Calculated properties

formula & space group & case & functional & cell volume per atom [Å³/atom] & experimental value \\
\hline
intermetallic Ru3CoNiAl5 & P4mm, no. 99 & at 4 GPa & r2SCAN+rVV10 & 12.3 & - \\
indium titanium oxide In2Ti2O7 & C2/m, no. 12 & - & PBEsol & 13.7 & - \\
intermetallic Au2InBi & P4/mmm, no. 123 & uniaxial strain ε = -0.75% along [100] & r²SCAN & 24.4 & - \\
Ag3TeSe4 & Cmmm & +1% uniaxial strain along [001] & r²SCAN & 22.1 & - \\
TcPt3O6 & Cmmm & - & vdW-DF3-opt1 & 11.3 & - \\
TaS2 & R-3m & -2% uniaxial strain along [11-20] & BEEF-vdW & 21.0 & unstrained TaS2 (Fmm2): volume 35.06 Å³/atom (diffraction) \\
sodium chromium hafnium telluride NaCrHfTe4 & Cm, no. 8 & AFM, alternating (001) planes & PBEsol & 29.7 & - \\
copper zirconium phosphide CuZrP2 & P4/nmm, no. 129 & - & LDA & 14.3 & - \\
barium ruthenium platinum oxide BaRuPtO6 & P-31c, no. 163 & - & PBEsol & 14.8 & - \\
silver aluminum tin antimonide Ag4AlSnSb2 & P-4m2, no. 115 & - & PBEsol & 20.3 & - \\
intermetallic Mo4Fe & I4/m, no. 87 & - & r²SCAN & 15.0 & - \\
W2TiS5Te & Cm, no. 8 & +1% biaxial strain parallel to (001) & rev-vdW-DF2 & 20.1 & - \\